First-principles data

- B3P2Sb (P3m1): GGA-PBE (remark: without LO-TO splitting) highest phonon wavenumber at q = 0 (without LO–TO splitting) 778 1/cm
- La2O3 (P6/mmm), +2% biaxial strain in the (0001) plane: GGA-PBEsol (remark: without LO-TO splitting) highest phonon wavenumber at q = 0 (without LO–TO splitting) 553 1/cm [observed: unstrained La2O3 (P-3m1): highest zone-centre phonon 408 cm⁻¹ (single crystal, Raman spectroscopy)]
- tetragonal lanthanum oxyfluoride: GGA-PBEsol (remark: without LO-TO splitting) highest phonon wavenumber at q = 0 (without LO–TO splitting) 488 1/cm
- InGaSe2 (R3m), +2% biaxial strain in the (0001) plane, other dimensions held: PET-MAD-S 1.6+D3(BJ) (machine-learned potential) (remark: without LO-TO splitting) highest phonon wavenumber at q = 0 (without LO–TO splitting) 260 1/cm
- Ca3BiPO8 (R3m): SevenNet-0 (machine-learned potential) (remark: without LO-TO splitting) highest phonon wavenumber at q = 0 (without LO–TO splitting) 924 1/cm
- CaF2-type cobalt disilicide, uniaxial [110] strain of +3%, laterally clamped: LDA (remark: without LO-TO splitting) highest phonon wavenumber at q = 0 (without LO–TO splitting) 338 1/cm
- ZrPtSe4 (P2/c): PBE+D3(BJ) (remark: without LO-TO splitting) highest phonon wavenumber at q = 0 (without LO–TO splitting) 259 1/cm
- wurtzite MgO (P63mc), +2.25% shear strain between [1-100] and [11-20]: GGA-PBEsol (remark: without LO-TO splitting) highest phonon wavenumber at q = 0 (without LO–TO splitting) 529 1/cm [observed: unstrained MgO (rocksalt, Fm-3m): highest zone-centre phonon 396.5 cm⁻¹ (single crystal, 295 K, infrared reflectance)]
- InN (F-43m), -2% uniaxial strain along [111]: GGA-PBE (remark: without LO-TO splitting) highest phonon wavenumber at q = 0 (without LO–TO splitting) 447 1/cm [observed: InN (F-43m): highest zone-centre phonon 457 cm⁻¹ (film, Raman scattering)]
- TiGe (P63/mmc), on the lattice of SnGe: r²SCAN (remark: without LO-TO splitting) highest phonon wavenumber at q = 0 (without LO–TO splitting) 191 1/cm
- WC-type molybdenum phosphide: GGA-PBE (remark: without LO-TO splitting) highest phonon wavenumber at q = 0 (without LO–TO splitting) 398 1/cm [observed: highest zone-centre phonon 409 cm⁻¹ (single crystal, Raman at room temperature)]
- MoReS4, 2D sheet, strained +0.8% along both in-plane axes: PET-OMAD-S (machine-learned potential) (remark: without LO-TO splitting) highest phonon wavenumber at q = 0 (without LO–TO splitting) 405 1/cm
- CuPt-ordered InGaP2 (R3m): GGA-PBEsol (remark: without LO-TO splitting) highest phonon wavenumber at q = 0 (without LO–TO splitting) 352 1/cm [observed: InGaP2 (alloy, F-43m): highest zone-centre phonon 372 cm⁻¹ (infrared transmission)]
- α-GeTe (R3m): PET-MAD-S 1.6 (machine-learned potential) (remark: without LO-TO splitting) highest phonon wavenumber at q = 0 (without LO–TO splitting) 147 1/cm [observed: highest zone-centre phonon 122 cm⁻¹ (rhombohedral, A1 mode, Raman)]
- ScAlN2 (P-3m1), +1.5% biaxial strain in (0001), no Poisson relaxation: GGA-PBEsol (remark: without LO-TO splitting) highest phonon wavenumber at q = 0 (without LO–TO splitting) 722 1/cm
- SnSiO4 (Cmmm), +2.4% biaxial strain in (001), no Poisson relaxation: LDA (remark: without LO-TO splitting) highest phonon wavenumber at q = 0 (without LO–TO splitting) 783 1/cm
- WO3 (P4/nmm), -3% biaxial strain in the (110) plane: GGA-PBEsol (remark: without LO-TO splitting) highest phonon wavenumber at q = 0 (without LO–TO splitting) 1139 1/cm
- carbon (C), 2D sheet, εyy = +2%, other strain components zero, y in-plane and ⊥ shortest lattice vector: GGA-PBEsol (remark: without LO-TO splitting) highest phonon wavenumber at q = 0 (without LO–TO splitting) 1539 1/cm
- In2AlP2As (P3m1): GFN1-xTB (tight binding) (remark: without LO-TO splitting) highest phonon wavenumber at q = 0 (without LO–TO splitting) 365 1/cm
- Be3ZnO4 (Amm2), uniaxial [010] strain of +2.25%, laterally clamped: MACE-MPA-0 (machine-learned potential) (remark: without LO-TO splitting) highest phonon wavenumber at q = 0 (without LO–TO splitting) 859 1/cm
- InGa2AlSb4 (Cm): MACE-MPA-0 (machine-learned potential) (remark: without LO-TO splitting) highest phonon wavenumber at q = 0 (without LO–TO splitting) 285 1/cm
- wurtzite aluminium phosphide, +2% biaxial strain in (0001), no Poisson relaxation: MACE-MPA-0 (machine-learned potential) (remark: without LO-TO splitting) highest phonon wavenumber at q = 0 (without LO–TO splitting) 382 1/cm
- HfZr3O8 (I-42m), external pressure of 3 GPa: SevenNet-l3i5+D3(BJ) (machine-learned potential) (remark: without LO-TO splitting) highest phonon wavenumber at q = 0 (without LO–TO splitting) 689 1/cm
- Al2AsSb (P-4m2), +1% strain applied along the [110] axis: PET-MAD-S 1.6 (machine-learned potential) (remark: without LO-TO splitting) highest phonon wavenumber at q = 0 (without LO–TO splitting) 356 1/cm
- LiAuTe (P63/mmc): GGA-PBEsol (remark: without LO-TO splitting) highest phonon wavenumber at q = 0 (without LO–TO splitting) 204 1/cm
- HgZnSe2 (P63mc): GGA-PBEsol (remark: without LO-TO splitting) highest phonon wavenumber at q = 0 (without LO–TO splitting) 225 1/cm
- NbP (I41md), +3% biaxial strain in the (110) plane, other dimensions held: GGA-PBEsol (remark: without LO-TO splitting) highest phonon wavenumber at q = 0 (without LO–TO splitting) 366 1/cm [observed: unstrained NbP (I41md): highest zone-centre phonon 391 cm⁻¹ (single crystal, Raman at room temperature)]
- SbBiO4 (Cmcm): GGA-PBEsol (remark: without LO-TO splitting) highest phonon wavenumber at q = 0 (without LO–TO splitting) 849 1/cm [observed: SbBiO4 (C2/c): highest zone-centre phonon 783 cm⁻¹ (powder, Raman)]
- AuCuSn8 (C222): SevenNet-0 (machine-learned potential) (remark: without LO-TO splitting) highest phonon wavenumber at q = 0 (without LO–TO splitting) 131 1/cm
- cubic barium yttrium tantalate, +1% strain applied along the [110] axis: GGA-PBE (remark: without LO-TO splitting) highest phonon wavenumber at q = 0 (without LO–TO splitting) 790 1/cm
- FeCo2Pt (P2/m): EAM (force field) (remark: without LO-TO splitting) highest phonon wavenumber at q = 0 (without LO–TO splitting) 279 1/cm
- indium monoselenide (InSe) (Pnnm), keeping the InS lattice: MACE-MPA-0 (machine-learned potential) (remark: without LO-TO splitting) highest phonon wavenumber at q = 0 (without LO–TO splitting) 237 1/cm [observed: unstrained InSe (γ (3R), R3m): highest zone-centre phonon 225 cm⁻¹ (single crystal, A1 nonpolar mode, Raman scattering)]